compound & symmetry & case & functional & computed band gap E$_g$ [eV] & experiment \\
\hline
Mg$_2$SiS$_4$ & #164 & uniaxial strain ε = +1% along [11-20] & PBEsol & 2.2 & - \\
Cs2OsCl2Br4 & I4/mmm & - & v2-sregTM & 0.0 & - \\
Fe2Ga2O5 & P-3m1 & - & BEEF-vdW & 0.0 & - \\
BeCN$_2$ & #122 & - & BEEF-vdW & 4.6 & - \\
ordered Ta$_{0.75}$Nb$_{0.25}$Al$_3$ & #229 & - & LAK & 0.0 & - \\
wilkmanite (trinickel tetraselenide) & - & - & HSE12s & 0.0 & band gap = 0 eV (metallic, no gap) \\
Nb2NiPt & Pmm2 & at 2 GPa & HSE06 & 0.0 & - \\
MoCo$_2$Al & #225 & - & PBEsol+SOC & 0.0 & - \\